Simulation summary

ordered Sn0.25Si0.75 (P3m1), (11-20) face, H-capped slab of thickness 8.0 Å | r2SCAN | calculated electronic band gap 1.75 eV
GdFeO3-type barium zirconium sulfide | HSE06@PBE | calculated electronic band gap 2.09 eV [measured: band gap 1.78 eV (powder, diffuse reflectance)]
SrMg2N2 (strontium magnesium nitride) (P-3m1), (11-20) face, d_slab = 7.3 Å | PBE0@PBE | calculated electronic band gap 2.30 eV
GaPO4 (C2221) | TPSS | calculated electronic band gap 4.93 eV [measured: GaPO4 (P3121): band gap 7.1 eV]
MgTaN2 (magnesium tantalum nitride), slab cut parallel to the (110) plane, film thickness ~9 Å, {100}-oriented with respect to the parent cubic axes | r2SCAN | calculated electronic band gap 0.00 eV
InGa2P3 (indium gallium phosphide) (Cmc21) | HSE06@PBE | calculated electronic band gap 1.88 eV
cadmium telluride (CdTe), (110) face, d_slab = 11.5 Å | HSE06@PBE | calculated electronic band gap 2.01 eV [measured: bulk CdTe (zinc blende, F-43m): band gap 1.47 eV (298 K)]
diiridium phosphide (Ir2P), slab cut parallel to the (111) plane, ~10 Å thick, outermost Ir replaced by Ru | PW91 | calculated electronic band gap 0.00 eV
In5GaTe2Se4 (Cm), free-standing 2D crystal, 1 monolayer | r2SCAN+rVV10 | calculated electronic band gap 1.45 eV
magnesium orthostannate (Mg2SnO4) (Pbam), (100) face, d_slab = 7.8 Å | HSE06@PBE | calculated electronic band gap 3.38 eV
ordered CaSe0.25S0.75 (Pm-3m) | PBEsol | calculated electronic band gap 2.08 eV
Sb3Al3P2As4 (Cm) | PBE | calculated electronic band gap 0.23 eV
C40 VSi2 (P6222), (0001) surface, 6.3 Å film | LDA | calculated electronic band gap 0.00 eV [measured: bulk VSi2 (P6222): band gap 0 eV (a metal, no gap)]
HfSSe (P2/m) | LDA | calculated electronic band gap 0.41 eV
intermetallic PtAl, slab cut parallel to the (110) plane, ~13 Å thick, outermost Al replaced by Ge | PBE | calculated electronic band gap 0.00 eV
Al5InTe3Se3, sheet | HSE06@PBE | calculated electronic band gap 2.41 eV
KF (Fm-3m), (110) surface, 16.9 Å film | PBE+D3(BJ) | calculated electronic band gap 4.71 eV [measured: bulk KF (rocksalt, Fm-3m): band gap 10.7 eV]
Al3PAs2 (Imm2), (010) surface, 12.0 Å film | HSE06@PBE | calculated electronic band gap 1.75 eV
BiSbTe3 (P21/m), sheet, 1 layer | PBE+D4 | calculated electronic band gap 0.89 eV
MgTiO3, (0001) film, about 9 Å thick, with Sn for the outermost Ti | rev-vdW-DF2 | calculated electronic band gap 1.96 eV
TiSTe, sheet | HSE06 | calculated electronic band gap 0.67 eV
SnGe2S4O2 (P1) | PBE | calculated electronic band gap 1.31 eV
BYNO (Ba2YNbO6), slab cut parallel to the (110) plane, ~9 Å thick | PBEsol | calculated electronic band gap 2.39 eV
Ge2BiSbTe5 (Cm) | PBE (remark: doubtful: the gap is so narrow that the bands may be crossed or inverted) | calculated electronic band gap 0.08 eV